{"compound": "WMo3S2Se6", "space_group": "P3m1", "method": "MGGAC", "theoretical band gap [eV]": 0.74}
{"compound": "SrSc2HfO6", "space_group": "R-3", "method": "evGW0@PBEsol", "theoretical band gap [eV]": 6.98}
{"compound": "MgCdZnSe3", "space_group": "P6_3mc", "method": "HSE06", "theoretical band gap [eV]": 2.13}
{"compound": "Ca2In", "space_group": "Cmc21", "method": "optB88-vdW", "theoretical band gap [eV]": 0.00}
{"compound": "AuCd-type NbPt", "experimental value": "NbPt (phase not stated): band gap = 0 eV (a metal, no gap)", "method": "rSCAN", "theoretical band gap [eV]": 0.00}
{"compound": "SrCaTeO5", "space_group": "Cm", "method": "PBE0", "theoretical band gap [eV]": 4.36}
{"compound": "C2HCl5", "space_group": "Pnma", "method": "LC-ωPBE", "theoretical band gap [eV]": 12.41}
{"compound": "SbF3", "space_group": "Fm-3m", "experimental value": "SbF3 (Ama2): optical gap = 4.3 eV (UV-vis-NIR absorption edge)", "method": "optB88-vdW", "theoretical band gap [eV]": 3.64}
{"compound": "HfNbS2Te2", "space_group": "P3m1", "method": "MS-PBEl", "theoretical band gap [eV]": 0.00}
{"compound": "C12H10Cl2HgN2O4", "space_group": "P-1", "system": "at 0.5 GPa", "method": "HSE12", "theoretical band gap [eV]": 3.77}
{"compound": "SiSb2Te4", "space_group": "R3m", "system": "R3m ordering, 30% unlike pairs", "method": "PBEsol0", "theoretical band gap [eV]": 0.82}
{"compound": "Mo2S2SeTe", "system": "two-dimensional (2D) nanosheet, isotropic in-plane strain of +1.6%", "method": "MGGAC", "theoretical band gap [eV]": 1.27}
{"compound": "SiSe", "space_group": "C2/m", "method": "HSE06", "remark": "doubtful", "theoretical band gap [eV]": 0.54}
{"compound": "UCu2P2", "space_group": "P-3m1", "system": "+0.75% (10-10) biaxial strain", "method": "PBEsol+SOC", "theoretical band gap [eV]": 0.00}
{"compound": "TiSi2O6", "space_group": "C2", "system": "uniaxial [010] strain of +3.6%", "method": "r2SCAN", "theoretical band gap [eV]": 4.78}
{"compound": "Ti5SSe5Te4", "space_group": "P3m1", "method": "r²SCAN+D3(BJ)", "theoretical band gap [eV]": 0.00}
{"compound": "Cd3Ga3Si2SbO14", "space_group": "P321", "method": "TASK", "theoretical band gap [eV]": 3.88}
{"compound": "LiAg2InCl6", "space_group": "R3", "system": "on the lattice of LiAg2BiCl6", "method": "PBEsol", "theoretical band gap [eV]": 1.69}
{"compound": "Ca3Ga2O6", "space_group": "I4/mmm", "system": "uniaxial [100] strain of -2%", "method": "TASK", "theoretical band gap [eV]": 3.16}
{"compound": "AlAu3O6", "space_group": "C2/m", "system": "uniaxial [010] strain of +0.5%", "method": "DD-r²SCANH", "theoretical band gap [eV]": 2.30}
{"compound": "Ti5Mo", "space_group": "P-3m1", "system": "lattice parameters set to V5Mo values", "method": "HSE06", "remark": "doubtful: it relaxed to a cell whose proportions differ from the given one's by over 8%", "theoretical band gap [eV]": 0.00}
{"compound": "Pb4Cd2O4BrCl3", "space_group": "P1", "system": "-0.75% (010) biaxial strain", "method": "DSH", "theoretical band gap [eV]": 4.06}
{"compound": "chalcopyrite magnesium silicon phosphide", "space_group": "I-42d", "experimental value": "band gap = 2.34 eV (chalcopyrite, UV-vis-NIR transmittance)", "method": "DD-PBE0", "theoretical band gap [eV]": 1.92}
{"compound": "MgAg2SnTe4", "space_group": "Ama2", "method": "HSE06", "theoretical band gap [eV]": 0.82}